Calculated properties

Fr2AgSbBr2Cl4 in No. 139 | r²SCAN | formation energy: -1.4 eV/atom
HfV2O4 in No. 141 | TASK | largest spin moment on one atom: 2.534 μB
MgPd4Zn2Ga in No. 123 | r²SCAN | resistivity from phonons at 300 K (in the basal plane): 7.433 μΩ cm | resistivity from phonons at 300 K (along c): 4.169 μΩ cm | electron-phonon coupling constant λ: 0.226 | electrons' mean free path at 300 K: 22.37 nm
Ge4S3Te in No. 12 | TASK | calculated band gap: 0.4 eV
Pt3Ni2Cd in No. 123 | GGA-PBEsol | transverse speed of sound in a polycrystal: 2.132 km/s | elastic Debye temperature: 295.8 K
MgGd3O in No. 221 | GGA-PBEsol (remark: not the ground state) | net magnetic moment: 4.3 μB/atom
CsZnI3 in Cmc21, at 3 GPa | GGA-PBEsol | volume: 35 Å³/atom
indium gallium zinc oxide in No. 160, +1.5% strain applied along the [1-100] axis | GGA-PBEsol | calculated band gap: 1.1 eV; vs experiment: unstrained InGaZnO4 (R-3m): band gap 3.27 eV (powder, optical gap)